Relaxed structures from a DFT study of interstitial Li in As2Se3 (P21/c)

They can include metastable forms and reference structures, such as a clean host or a free molecule. Learned potentials proposed many of the starting structures, and made any amorphous part.

A periodic cell (As48LiSe72, charge -1), relaxed in r2SCAN+rVV10:
121
Lattice="0.1042 9.9959 12.0943 -0.1042 9.9959 -12.0943 -12.9675 9.9959 -0.0064" pbc="T T T"
As -9.014 16.825 -11.978
Se -12.541 19.114 -10.956
Se -2.503 12.03 -10.625
Se -6.388 15.882 -10.253
As -11.221 18.045 -9.309
As -3.919 13.011 -8.885
Se -0.193 10.942 -7.954
Se -4.503 10.872 -7.933
Se -12.738 17.04 -7.647
Se -8.395 16.971 -7.543
Se -6.683 13.754 -7.234
Se -2.363 13.798 -7.201
As -6.015 11.693 -6.203
As -1.665 11.732 -6.19
As -10.365 21.754 -6.204
As -2.849 8.258 -6.037
As -11.373 18.236 -6.003
As -7.029 18.218 -5.934
Se -2.118 6.243 -4.919
Se -10.755 16.192 -4.914
Se -6.425 16.165 -4.865
Se -2.064 16.233 -4.782
Se -4.632 12.943 -4.607
Se -8.966 12.98 -4.605
Se -0.294 12.966 -4.577
Se -8.962 22.959 -4.581
Se -12.86 19.099 -4.27
Se -4.276 9.108 -4.205
Se -8.57 19.081 -4.242
Se -4.306 19.079 -4.231
As -0.528 6.99 -3.274
As -4.814 6.978 -3.229
As -9.191 16.977 -3.234
As -4.873 16.975 -3.19
As -0.613 17.163 -3.06
As -6.038 11.949 -2.865
As -10.372 12.014 -2.851
As -1.755 11.963 -2.888
As -10.357 21.918 -2.882
As -6.022 21.966 -2.844
Se -6.617 14.09 -1.902
Se -2.277 14.074 -1.854
Se -10.945 14.157 -1.897
Se -2.332 4.126 -1.844
Se -11.031 24.003 -1.847
Se -6.201 7.985 -1.467
Se -1.916 7.994 -1.514
Se -10.585 18.014 -1.511
Se -6.324 17.987 -1.508
Se -2.085 18.294 -1.507
Se -0.096 1.275 -1.154
Se -0.194 11.103 -1.232
Se -8.79 11.242 -1.176
Se -4.442 11.163 -1.224
Se -8.794 21.167 -1.197
Se -4.481 21.201 -1.139
Li -11.841 26.204 -0.504
As -3.824 13.232 -0.151
As -3.811 3.267 -0.106
As -12.434 13.349 -0.14
As -8.125 13.302 -0.146
As -12.555 23.115 -0.115
As -8.157 23.22 -0.14
As -4.785 6.757 0.108
As -0.507 6.782 0.091
As -4.942 16.703 0.076
As -9.19 16.788 0.111
As -0.973 17.309 0.391
Se -4.175 8.801 1.198
Se -8.351 8.866 1.218
Se -4.286 18.684 1.204
Se -12.873 18.823 1.181
Se -8.564 18.826 1.192
Se -2.467 11.984 1.466
Se -6.721 12.09 1.465
Se -10.982 12.217 1.468
Se -11.121 21.938 1.475
Se -6.766 22 1.466
Se -10.549 25.902 1.726
Se -1.999 5.895 1.82
Se -10.705 15.932 1.839
Se -6.477 15.868 1.801
Se -2.548 15.296 1.9
As -2.576 17.573 2.568
As -11.288 18.043 2.847
As -6.95 17.994 2.823
As -6.81 7.996 2.89
As -2.59 7.995 2.855
As -12.466 13.099 3.201
As -8.097 13.086 3.231
As -3.782 13.156 3.192
As -12.55 22.956 3.202
As -8.174 22.99 3.202
Se -8.748 10.947 4.162
Se -0.139 10.853 4.24
Se -8.78 20.877 4.193
Se -4.316 10.843 4.283
Se -3.977 6.94 4.576
Se -12.676 17.014 4.588
Se -8.352 16.987 4.574
Se -4.18 17.013 4.639
Se -10.955 23.776 4.842
Se -10.902 13.839 4.894
Se -6.501 13.767 4.897
Se -2.161 13.793 4.858
As -5.845 11.671 5.912
As -10.287 21.743 5.916
As -1.682 11.719 5.953
As -6.887 18.19 6.129
As -2.645 8.242 6.174
As -11.27 18.241 6.193
Se -10.695 16.201 7.307
Se -6.338 16.156 7.269
Se -4.49 12.955 7.54
Se -0.246 12.987 7.529
Se -8.415 19.075 7.857
Se -12.76 19.173 7.884
As -8.971 16.957 8.831
As -1.61 11.998 9.283
Se -6.55 14.085 10.236
Se -10.264 18.041 10.628

A periodic cell (As48LiSe72, charge -1), relaxed in r2SCAN+rVV10:
121
Lattice="0.1042 9.9959 12.0943 -0.1042 9.9959 -12.0943 -12.9675 9.9959 -0.0064" pbc="T T T"
Se -2.492 11.994 -10.64
Se -6.422 15.87 -10.253
As -11.354 17.982 -9.25
As -3.884 13.004 -8.881
Se -4.433 10.883 -7.895
Se -0.188 10.909 -7.863
Se -12.76 17 -7.504
Se -8.41 16.994 -7.529
Se -2.262 13.821 -7.28
Se -6.593 13.748 -7.196
As -10.315 21.741 -6.203
As -5.873 11.735 -6.07
As -1.719 11.79 -6.137
As -2.74 8.276 -5.904
As -11.339 18.23 -5.925
As -6.983 18.255 -5.949
Se -2.077 6.219 -4.864
Se -10.689 16.191 -4.85
Se -6.477 16.184 -4.858
Se -2.135 16.207 -4.892
Se -4.44 12.971 -4.65
Se -0.256 13.003 -4.586
Se -8.905 22.962 -4.604
Se -8.93 12.943 -4.474
Se -4.306 19.128 -4.277
Se -4.253 9.102 -4.177
Se -12.854 19.094 -4.207
Se -8.527 19.115 -4.237
As -4.83 6.967 -3.213
As -0.491 6.989 -3.203
As -4.859 16.844 -3.198
As -0.545 16.918 -3.229
As -9.087 17.004 -3.216
As -10.299 21.943 -2.861
As -6 21.975 -2.859
As -10.447 11.942 -2.806
As -1.661 12 -2.838
As -6.043 12.391 -2.572
Se -6.08 14.665 -1.899
Se -10.88 24.056 -1.855
Se -2.295 4.107 -1.846
Se -2.154 14.122 -1.814
Se -10.981 14.077 -1.726
Se -6.244 7.959 -1.477
Se -1.901 7.991 -1.474
Se -1.926 17.919 -1.471
Se -10.515 18.032 -1.492
Se -6.183 18 -1.472
Se -9.146 10.833 -1.171
Se -0.054 11.17 -1.201
Se -4.315 11.289 -1.22
Se -8.715 21.162 -1.197
Se -4.411 21.18 -1.204
As -7.645 12.635 -0.404
As -3.801 3.234 -0.117
As -12.63 13.169 -0.13
As -3.685 13.275 -0.088
As -12.401 23.207 -0.127
As -8.101 23.202 -0.102
As -4.833 6.725 0.102
As -0.504 6.763 0.125
As -4.824 16.747 0.137
As -0.524 16.699 0.135
As -9.096 16.85 0.1
As -9.172 26.644 0.133
Li -9.661 13.82 0.558
Se -4.172 8.78 1.142
Se -8.546 8.731 1.158
Se -12.842 18.813 1.18
Se -4.214 18.814 1.217
Se -8.476 18.859 1.222
Se -12.83 28.749 1.171
Se -6.526 11.665 1.504
Se -11.176 11.95 1.45
Se -2.294 11.992 1.496
Se -11.004 21.976 1.488
Se -6.696 21.981 1.496
Se -2.003 5.899 1.847
Se -6.375 15.896 1.834
Se -10.648 15.975 1.82
Se -2.026 15.896 1.886
Se -10.672 25.84 1.882
As -6.933 7.995 2.818
As -2.628 8.012 2.842
As -6.906 18.001 2.873
As -2.621 18.029 2.857
As -11.279 18.065 2.869
As -7.989 12.807 3.057
As -12.491 13.022 3.239
As -3.745 12.992 3.183
As -12.393 23.003 3.22
As -8.08 22.991 3.256
Se -8.72 10.804 4.205
Se -4.299 10.886 4.232
Se -0.041 10.898 4.225
Se -8.712 20.879 4.249
Se -4.045 7.022 4.56
Se -12.662 17.021 4.578
Se -8.353 16.995 4.57
Se -4.018 17.019 4.596
Se -6.543 13.738 4.778
Se -10.785 13.784 4.778
Se -2.197 13.813 4.858
Se -10.823 23.785 4.894
As -5.857 11.733 5.914
As -1.577 11.762 5.921
As -10.198 21.741 5.982
As -2.679 8.302 6.177
As -11.252 18.226 6.192
As -6.974 18.228 6.175
Se -10.615 16.147 7.194
Se -6.278 16.168 7.198
Se -4.519 13.033 7.508
Se -0.207 13.013 7.525
Se -8.441 19.037 7.934
Se -12.759 19.055 7.919
As -9.038 16.885 8.877
As -1.668 11.992 9.199
Se -6.496 14.079 10.263
Se -10.519 17.768 10.61
Se -0.116 11.132 10.865

A periodic cell (As48LiSe72, charge -1), relaxed in r2SCAN+rVV10:
121
Lattice="0.1042 9.9959 12.0943 -0.1042 9.9959 -12.0943 -12.9675 9.9959 -0.0064" pbc="T T T"
Se -2.512 12.066 -10.586
Se -6.45 15.915 -10.282
As -11.281 18.02 -9.264
As -3.926 13.075 -8.87
Se -0.216 10.912 -7.926
Se -4.56 10.952 -7.919
Se -12.693 17.032 -7.524
Se -8.392 17.063 -7.522
Se -2.352 13.811 -7.188
Se -6.707 13.869 -7.207
As -1.703 11.74 -6.176
As -6.048 11.796 -6.18
As -10.342 21.64 -6.22
As -2.637 8.301 -5.925
As -11.256 18.233 -5.93
As -6.89 18.31 -5.89
Se -2.021 6.23 -4.889
Se -10.612 16.189 -4.864
Se -2.136 16.223 -4.859
Se -6.449 16.073 -4.75
Se -4.615 12.942 -4.572
Se -9.005 12.985 -4.576
Se -0.316 12.965 -4.565
Se -9.12 22.918 -4.521
Se -4.107 9.192 -4.183
Se -4.414 19.028 -4.25
Se -12.776 19.09 -4.206
Se -8.452 19.123 -4.208
As -0.43 6.981 -3.217
As -4.726 7.079 -3.198
As -4.873 16.851 -3.175
As -9.015 16.973 -3.213
As -0.547 16.989 -3.205
As -10.432 12.006 -2.848
As -6.059 11.978 -2.848
As -1.744 11.974 -2.832
As -6.065 21.857 -2.751
As -10.515 21.934 -2.741
Se -11.017 14.132 -1.87
Se -6.683 14.096 -1.877
Se -2.352 4.133 -1.826
Se -2.323 14.087 -1.831
Se -11.054 24.097 -1.823
Se -6.205 8.009 -1.496
Se -1.853 7.994 -1.5
Se -10.499 18 -1.497
Se -6.232 17.994 -1.467
Se -1.91 17.99 -1.447
Se -0.204 1.23 -1.181
Se -8.862 11.212 -1.191
Se -4.484 11.207 -1.185
Se -0.166 11.191 -1.153
Se -8.911 21.202 -1.095
Se -4.446 21.179 -1.082
As -3.835 3.274 -0.09
As -3.844 13.241 -0.09
As -12.509 13.276 -0.139
As -8.166 13.256 -0.133
As -12.568 23.252 -0.085
As -8.219 23.281 -0.117
As -4.828 6.748 0.103
As -0.483 6.776 0.134
As -9.128 16.792 0.126
As -4.837 16.805 0.13
As -0.489 16.755 0.129
As -9.123 26.759 0.113
Se -4.16 8.798 1.147
Se -8.495 8.824 1.158
Se -12.87 18.832 1.192
Se -8.501 18.847 1.188
Se -4.127 18.841 1.196
Se -12.757 28.8 1.157
Se -11.09 12.055 1.447
Se -2.5 12.007 1.515
Se -6.778 12.053 1.452
Se -11.161 22.059 1.532
Se -6.809 22.084 1.494
Se -2.008 5.906 1.841
Se -10.626 25.893 1.83
Se -1.977 15.915 1.867
Se -10.653 15.963 1.861
Se -6.298 15.957 1.878
As -6.917 8.04 2.841
As -2.631 8.013 2.846
As -11.274 18.075 2.846
As -6.908 18.084 2.838
As -2.536 18.052 2.834
As -12.468 13.044 3.201
As -4.064 13.035 3.226
As -8.134 13.162 3.198
As -12.598 23.056 3.244
As -8.195 23.1 3.233
Se -4.581 10.821 4.212
Se -0.232 10.938 4.221
Se -8.797 20.968 4.193
Se -8.55 10.911 4.303
Se -4.063 6.986 4.555
Se -6.504 14.033 4.589
Se -12.671 17.044 4.573
Se -3.957 17.106 4.575
Se -8.379 17.193 4.59
Se -10.864 13.743 4.869
Se -2.471 13.803 4.888
Se -10.996 23.827 4.895
As -6.153 11.356 5.905
As -1.771 11.76 5.935
As -10.314 21.775 5.924
As -6.997 18.436 6.134
As -2.726 8.269 6.171
As -11.31 18.299 6.177
Li -6.81 13.99 7.072
Se -6.116 16.406 7.129
Se -10.64 16.238 7.199
Se -0.33 12.987 7.504
Se -4.636 12.783 7.565
Se -12.826 19.114 7.903
Se -8.463 19.129 7.931
As -9.057 16.984 8.867
As -1.71 12.006 9.263
Se -6.556 14.039 10.246
Se -10.443 17.968 10.603

A periodic cell (As24LiSe36, charge +1), relaxed in HSE06:
61
Lattice="0 9.9959 0 0.1042 0 12.0943 12.9675 0 0.0064" pbc="T T T"
Li 2.185 0.004 0.03
As 3.845 6.666 0.212
As 8.118 6.751 0.195
As 12.474 6.785 0.195
Se 4.502 8.759 1.149
Se 8.748 8.81 1.206
Se 0.169 8.819 1.282
Se 6.209 2.044 1.47
Se 10.574 2.071 1.478
Se 1.935 2.222 1.453
Se 2.313 5.929 1.93
Se 6.597 5.95 1.913
Se 10.962 5.993 1.903
As 1.758 8.027 2.941
As 6.028 8.055 2.903
As 10.306 8.086 2.888
As 0.45 3.07 3.221
As 4.838 3.058 3.205
As 9.187 3.07 3.198
Se 12.906 0.934 4.179
Se 4.216 0.955 4.172
Se 8.607 0.962 4.186
Se 0.349 7.077 4.646
Se 4.631 7.063 4.616
Se 8.951 7.067 4.612
Se 2.03 3.824 4.869
Se 6.399 3.793 4.877
Se 10.762 3.812 4.867
As 2.694 1.766 5.868
As 7.087 1.753 5.893
As 11.393 1.757 5.892
As 6.024 8.252 6.234
As 10.331 8.252 6.24
As 1.75 8.256 6.262
Se 2.425 6.197 7.251
Se 6.644 6.193 7.259
Se 11.016 6.209 7.252
Se 4.104 2.945 7.478
Se 8.47 2.939 7.517
Se 12.776 2.95 7.513
Se 8.805 9.036 7.947
Se 0.224 9.055 7.958
Se 4.52 9.082 7.95
As 4.003 6.949 8.902
As 8.225 6.926 8.927
As 12.577 6.946 8.925
As 7.109 1.922 9.239
As 11.385 1.947 9.225
As 2.692 1.99 9.18
Se 6.475 4.017 10.236
Se 10.814 4.05 10.22
Se 2.138 4.089 10.191
Se 2.516 7.798 10.668
Se 6.845 7.922 10.656
Se 11.205 7.955 10.661
Se 4.284 1.199 10.837
Se 8.665 1.189 10.921
Se 12.921 1.247 10.972
As 4.952 3.227 11.937
As 9.299 3.241 11.939
As 0.604 3.341 11.903

A periodic cell (As24LiSe36, net moment 1 μB), relaxed in HSE06:
61
Lattice="0 9.9959 0 0.1042 0 12.0943 12.9675 0 0.0064" pbc="T T T"
As 7.983 6.72 0.128
As 12.314 6.813 0.121
As 3.676 6.9 0.099
Li 3.298 3.971 1.055
Se 8.626 8.766 1.166
Se 4.338 8.873 1.228
Se 12.916 8.852 1.201
Se 10.618 2.015 1.442
Se 1.843 1.96 1.476
Se 6.508 1.829 1.559
Se 2.058 6.063 1.743
Se 6.43 5.904 1.821
Se 10.818 5.935 1.823
As 10.188 8.02 2.835
As 5.887 7.998 2.867
As 1.516 8.119 2.875
As 5.076 2.865 3.184
As 0.529 3.012 3.245
As 9.24 3.035 3.162
Se 8.686 0.934 4.201
Se 12.933 0.918 4.251
Se 4.39 0.848 4.387
Se 4.502 6.993 4.572
Se 8.826 7.026 4.569
Se 0.183 7.074 4.589
Se 2.192 3.776 4.802
Se 6.528 3.823 4.822
Se 10.813 3.825 4.809
As 7.199 1.784 5.907
As 11.387 1.795 5.915
As 2.801 1.774 5.955
As 1.612 8.234 6.197
As 5.918 8.215 6.152
As 10.175 8.268 6.179
Se 2.245 6.189 7.232
Se 10.866 6.228 7.218
Se 6.479 6.148 7.269
Se 8.63 3.048 7.42
Se 4.166 3.027 7.541
Se 12.808 2.99 7.488
Se 4.4 9.061 7.835
Se 8.609 9.055 7.82
Se 0.077 9.073 7.877
As 8.074 6.888 8.877
As 3.814 6.977 8.877
As 12.418 6.981 8.885
As 7.238 2.091 9.142
As 11.418 1.981 9.194
As 2.872 2.023 9.318
Se 6.72 4.211 10.145
Se 10.905 4.072 10.249
Se 2.283 4.068 10.465
Se 6.724 7.917 10.615
Se 2.418 8.047 10.568
Se 11.022 7.983 10.601
Se 4.52 1.131 10.811
Se 8.735 1.219 10.829
Se 12.991 1.15 10.829
As 5.408 3.036 11.941
As 0.556 3.163 11.94
As 9.353 3.232 11.925

A periodic cell (As24LiSe36, charge -1), relaxed in HSE06:
61
Lattice="0 9.9959 0 0.1042 0 12.0943 12.9675 0 0.0064" pbc="T T T"
As 3.71 6.821 0.106
As 8.012 6.756 0.137
As 12.332 6.778 0.131
Li 3.436 3.812 0.727
Se 0.023 8.811 1.18
Se 4.321 8.825 1.219
Se 8.649 8.814 1.176
Se 1.825 1.96 1.458
Se 10.655 2.024 1.466
Se 6.444 1.657 1.573
Se 6.449 5.927 1.81
Se 2.123 5.966 1.772
Se 10.822 5.966 1.844
As 10.2 8.062 2.849
As 1.574 8.048 2.861
As 5.915 8.014 2.853
As 5.026 2.797 3.145
As 0.547 3.034 3.245
As 9.241 3.009 3.17
Se 8.735 0.924 4.242
Se 4.278 0.842 4.345
Se 12.928 0.955 4.272
Se 4.531 7.017 4.567
Se 0.201 7.067 4.585
Se 8.823 7.067 4.562
Se 6.479 3.726 4.816
Se 2.22 3.808 4.796
Se 10.812 3.851 4.79
As 11.373 1.851 5.937
As 2.759 1.806 5.971
As 7.235 1.762 5.975
As 1.619 8.232 6.198
As 5.948 8.243 6.162
As 10.169 8.318 6.19
Se 2.274 6.183 7.211
Se 6.517 6.176 7.208
Se 10.843 6.24 7.205
Se 8.614 3.062 7.421
Se 12.793 3.052 7.501
Se 4.144 2.97 7.601
Se 8.615 9.137 7.771
Se 4.433 9.046 7.875
Se 0.098 9.062 7.888
As 8.099 6.842 8.878
As 3.847 6.936 8.868
As 12.411 6.957 8.861
As 11.365 2.04 9.194
As 2.699 1.99 9.309
As 7.124 2.457 9.416
Se 7.019 4.693 10.168
Se 10.939 4.135 10.278
Se 2.2 4.081 10.431
Se 2.39 7.896 10.57
Se 6.774 7.954 10.603
Se 11.044 7.954 10.608
Se 12.922 1.172 10.84
Se 8.78 1.331 10.809
Se 4.017 0.894 10.934
As 5.516 2.653 11.741
As 0.513 3.181 11.954
As 9.389 3.284 11.97

A periodic cell (As24LiSe36, charge +1), relaxed in DD-RSH-CAM:
61
Lattice="0 9.9959 0 0.1042 0 12.0943 12.9675 0 0.0064" pbc="T T T"
Li 2.185 0.004 0.03
As 3.845 6.668 0.213
As 8.118 6.753 0.196
As 12.473 6.788 0.197
Se 4.501 8.76 1.15
Se 8.748 8.812 1.207
Se 0.169 8.821 1.282
Se 6.208 2.042 1.469
Se 10.573 2.07 1.477
Se 1.933 2.22 1.452
Se 2.314 5.931 1.931
Se 6.597 5.951 1.913
Se 10.962 5.994 1.904
As 1.757 8.027 2.941
As 6.027 8.056 2.904
As 10.306 8.087 2.889
As 0.452 3.07 3.22
As 4.839 3.058 3.204
As 9.188 3.071 3.198
Se 12.905 0.936 4.179
Se 4.215 0.957 4.172
Se 8.607 0.964 4.186
Se 0.35 7.075 4.647
Se 4.633 7.062 4.616
Se 8.953 7.066 4.613
Se 2.03 3.825 4.867
Se 6.399 3.794 4.876
Se 10.762 3.814 4.866
As 2.694 1.769 5.866
As 7.086 1.755 5.892
As 11.393 1.759 5.891
As 10.332 8.25 6.241
As 6.024 8.251 6.235
As 1.75 8.253 6.263
Se 2.425 6.196 7.253
Se 6.643 6.192 7.261
Se 11.016 6.208 7.253
Se 4.103 2.946 7.477
Se 8.468 2.94 7.516
Se 12.774 2.95 7.513
Se 8.806 9.034 7.947
Se 0.225 9.053 7.958
Se 4.521 9.081 7.951
As 4.001 6.948 8.903
As 8.224 6.926 8.928
As 12.576 6.946 8.926
As 7.11 1.921 9.239
As 11.386 1.946 9.224
As 2.694 1.99 9.179
Se 6.474 4.015 10.235
Se 10.813 4.048 10.219
Se 2.137 4.088 10.19
Se 2.518 7.799 10.669
Se 6.846 7.924 10.656
Se 11.206 7.957 10.662
Se 4.283 1.198 10.836
Se 8.665 1.188 10.919
Se 12.922 1.246 10.971
As 4.952 3.224 11.935
As 9.299 3.239 11.938
As 0.603 3.339 11.902

A periodic cell (As24LiSe36, net moment 1 μB), relaxed in DD-RSH-CAM:
61
Lattice="0 9.9959 0 0.1042 0 12.0943 12.9675 0 0.0064" pbc="T T T"
As 7.982 6.723 0.129
As 12.315 6.815 0.123
As 3.675 6.903 0.1
Li 3.295 3.973 1.056
Se 8.625 8.767 1.167
Se 4.338 8.874 1.23
Se 12.914 8.853 1.203
Se 10.618 2.013 1.443
Se 1.844 1.961 1.475
Se 6.507 1.832 1.556
Se 2.058 6.067 1.743
Se 6.431 5.906 1.822
Se 10.818 5.937 1.824
As 10.187 8.02 2.836
As 5.886 7.998 2.868
As 1.514 8.121 2.876
As 5.076 2.87 3.183
As 0.531 3.012 3.245
As 9.242 3.037 3.161
Se 8.686 0.936 4.203
Se 12.933 0.92 4.251
Se 4.394 0.852 4.385
Se 4.503 6.992 4.573
Se 8.827 7.025 4.569
Se 0.184 7.073 4.59
Se 2.193 3.778 4.8
Se 6.529 3.825 4.818
Se 10.813 3.826 4.808
As 7.197 1.784 5.906
As 11.387 1.797 5.914
As 2.804 1.776 5.952
As 1.612 8.232 6.198
As 5.919 8.213 6.154
As 10.175 8.267 6.18
Se 2.245 6.188 7.233
Se 10.865 6.227 7.22
Se 6.478 6.146 7.272
Se 8.626 3.05 7.421
Se 4.166 3.029 7.54
Se 12.807 2.991 7.487
Se 4.4 9.058 7.834
Se 8.607 9.052 7.818
Se 0.077 9.071 7.877
As 8.073 6.886 8.877
As 3.813 6.975 8.878
As 12.416 6.98 8.885
As 7.239 2.086 9.142
As 11.421 1.98 9.192
As 2.875 2.023 9.317
Se 10.907 4.069 10.249
Se 6.715 4.199 10.156
Se 2.284 4.066 10.464
Se 6.726 7.919 10.614
Se 2.419 8.05 10.568
Se 11.023 7.984 10.602
Se 4.522 1.127 10.809
Se 12.992 1.148 10.827
Se 8.738 1.217 10.827
As 5.399 3.032 11.94
As 0.556 3.159 11.938
As 9.356 3.23 11.925

A periodic cell (As24LiSe36, charge -1), relaxed in DD-RSH-CAM with forces of up to 0.11 eV/Å left:
61
Lattice="0 9.9959 0 0.1042 0 12.0943 12.9675 0 0.0064" pbc="T T T"
As 3.71 6.823 0.107
As 8.011 6.757 0.138
As 12.332 6.781 0.132
Li 3.436 3.813 0.728
Se 0.023 8.813 1.181
Se 4.32 8.827 1.22
Se 8.647 8.814 1.176
Se 1.826 1.961 1.456
Se 10.654 2.022 1.465
Se 6.445 1.656 1.572
Se 6.449 5.929 1.812
Se 2.123 5.969 1.773
Se 10.822 5.968 1.845
As 10.198 8.063 2.849
As 1.572 8.05 2.863
As 5.913 8.015 2.854
As 5.027 2.797 3.144
As 0.549 3.034 3.243
As 9.243 3.01 3.17
Se 8.736 0.926 4.243
Se 4.279 0.843 4.346
Se 12.929 0.957 4.272
Se 4.532 7.016 4.567
Se 0.201 7.067 4.586
Se 8.824 7.067 4.563
Se 6.48 3.728 4.813
Se 2.221 3.809 4.794
Se 10.813 3.853 4.789
As 11.374 1.853 5.936
As 2.759 1.808 5.969
As 7.236 1.764 5.974
As 1.619 8.23 6.199
As 5.948 8.241 6.163
As 10.168 8.316 6.192
Se 2.274 6.182 7.211
Se 6.516 6.174 7.209
Se 10.843 6.239 7.206
Se 8.613 3.063 7.422
Se 12.792 3.054 7.5
Se 4.142 2.972 7.6
Se 8.612 9.134 7.77
Se 4.433 9.043 7.875
Se 0.098 9.06 7.889
As 8.097 6.84 8.878
As 3.845 6.934 8.869
As 12.41 6.955 8.862
As 11.366 2.039 9.193
As 2.7 1.989 9.308
As 7.122 2.457 9.418
Se 7.018 4.692 10.17
Se 10.94 4.133 10.278
Se 2.201 4.079 10.432
Se 2.392 7.898 10.57
Se 6.775 7.953 10.603
Se 11.045 7.954 10.609
Se 12.923 1.17 10.838
Se 8.78 1.332 10.808
Se 4.019 0.892 10.932
As 5.515 2.651 11.741
As 0.512 3.178 11.952
As 9.389 3.283 11.969
